Simulation summary

According to GGA-PBEsol, monoclinic Ni2Pt2GeSi3 (space group Pm) (-2% uniaxial strain along [100]) has a largest Pt–ligand distance in the first coordination shell of 2.871 Å and a mean transverse strain ε_trans of 0.704 %.

According to DFT-LDA, tetragonal TiVCN (space group P4/mmm) (+1% uniaxial strain along [001]) has a volume per atom of 9 Å³ per atom.

According to AM05, rhombohedral NiCuSeTe (space group R3m) (at 4 GPa) has an electronic density of states near the Fermi level (within about 0.2 eV) of 0.598 states/eV per atom and an average Fermi velocity of 5.629 10⁵ m/s.

At the GGA-PBE level, trigonal Mg3S2Se (space group P3m1) shows a calculated VBM–CBM gap of 2.8 eV.

According to CHGNet 0.3.0+D3(BJ) (machine-learned potential), rhombohedral Sb2Te3 (space group R-3m) (-1.5% biaxial strain in the (0001) plane) has a total energy per atom referenced to zero strain of 0.947 meV per atom and an average in-plane normal stress (+ tensile, − compressive) of -0.356 GPa.

At the GGA-PBEsol level, rhombohedral MgSiO3 (space group R3c) shows a directionally averaged hole effective mass (harmonic mean) of 1.789 mₑ, a polycrystalline shear modulus in the Voigt-Reuss-Hill approximation of 147.8 GPa, a modulus of elasticity (Hill average) of 365.4 GPa, an elastic constant C11 of 471.1 GPa and an elastic constant C12 of 157.1 GPa. In experiments on MgSiO3 (perovskite), the shear modulus is 175 GPa (aggregate average, Brillouin spectroscopy). In experiments on MgSiO3 (phase not stated), the Young's modulus is 90 GPa (ceramic).

At the DFT-LDA level, Nb4AlC3 (space group P63/mmc) shows an electronic density of states near the Fermi level (within about 0.4 eV) of 0.291 states/eV per atom.

According to GGA-PBE, delafossite AgScO2 (space group R-3m) has a crystal density of 5.413 g cm⁻³, an avg. NN distance r_NN of 2.100 Å, a cell parameter a of 3.241 Å, a lattice parameter c of 18.69 Å and a mean distance d_avg of the 6 nearest atoms from the Sc site of 2.135 Å. Experimentally, it has a = 3.211, c = 18.538 Å (3-layer polytype, powder).

According to GGA-PBE, rhombohedral Nb3TaC2N2 (space group R-3m) has an electronic density of states near the Fermi level (within about 0.2 eV) of 0.411 states/eV per atom.

According to GGA-PBE, an ultrathin sheet of Bi2Se2Te (+2% biaxial strain in its plane) has an electron affinity (EA) of 5.1 eV.

According to GGA-PBE, ScBi3O6 (space group R3) has a calculated VBM–CBM gap of 2.4 eV.

According to GGA-PBE, FeSi-type RuSi (space group P213) has a polycrystalline shear modulus in the Voigt-Reuss-Hill approximation of 100.7 GPa, a modulus of elasticity (Hill average) of 260.0 GPa, an elastic constant C11 of 294.2 GPa, an elastic constant C12 of 164.7 GPa and an elastic constant C44 of 135.3 GPa.

According to r²SCAN+D3(BJ), monoclinic W2SSe3 (space group C2/m) (+4.5% shear strain between [010] and [100]) has an avg. NN distance r_NN of 2.465 Å, a minimum first-shell distance around W of 2.404 Å and a largest W–ligand distance in the first coordination shell of 2.538 Å.

According to MEAM (force field), cubic CoV3 (space group Pm-3n) (+1.6% biaxial strain in the (001) plane) has a volume per atom of 13 Å³ per atom.

At the GGA-PBE level, NiSi (space group Pmmn) (-1.2% uniaxial strain along [010]) shows an electronic density of states near the Fermi level (within about 0.2 eV) of 0.295 states/eV per atom, an average Fermi velocity of 5.570 10⁵ m/s, a total energy per atom referenced to zero strain of 0.060 meV per atom and a σ (uniaxial, tension positive) of -0.243 GPa.

At the MACE-MPA-0 (machine-learned potential) level, tetragonal NbHfO4 (space group P-4m2) shows an elastic constant C11 of 354.8 GPa, an elastic constant C12 of 249.4 GPa, an elastic constant C13 of 90.18 GPa, an elastic constant C33 of 287.3 GPa and an elastic constant C44 of -53.11 GPa.

At the PET-MAD-S 1.6 (machine-learned potential) level, hexagonal InPd2 (space group P63/mmc) shows a polycrystalline shear modulus in the Voigt-Reuss-Hill approximation of 31.43 GPa, a modulus of elasticity (Hill average) of 87.26 GPa, an elastic constant C11 of 191.8 GPa, an elastic constant C12 of 133.9 GPa, an elastic constant C13 of 71.29 GPa and an elastic constant C33 of 235.0 GPa.

According to GGA-PBE, InGaSbAs3 (space group P3m1) has an electronic density of states near the Fermi level (within about 0.2 eV) of 0.177 states/eV per atom.

According to r²SCAN, Pt2Pd2GeSi (space group Cm) (-1.2% uniaxial strain along [010]) has a volume per atom of 16 Å³ per atom.

According to GGA-PBE, tetragonal Zn3AuNi3Pt (space group P-4m2) (+1.6% biaxial strain in the (100) plane) has a total energy per atom referenced to zero strain of 3.006 meV per atom and an average in-plane normal stress (+ tensile, − compressive) of 2.184 GPa.

At the HSE level, hexagonal Ba3SeTe2 (space group P-6m2) (P-6m2 order with 38% unlike pairs) shows a calculated VBM–CBM gap of 2.5 eV.

According to PET-OMat-S (machine-learned potential), hexagonal NbN (space group P63mc) has a volume per atom of 13 Å³ per atom. Experimentally, NbN (Fm-3m) has a volume of 10.52 Å³/atom (diffraction).

At the PBE+U level, tetragonal AlFeBi2O6 (space group P4/mmm) (remark: doubtful) shows a largest local spin magnetic moment μ_spin of 4.149 Bohr magnetons.

According to PET-OMat-S (machine-learned potential), monoclinic Ni2PdCoGe4 (space group Pm) has a polycrystalline shear modulus in the Voigt-Reuss-Hill approximation of 54.13 GPa and a modulus of elasticity (Hill average) of 143.6 GPa.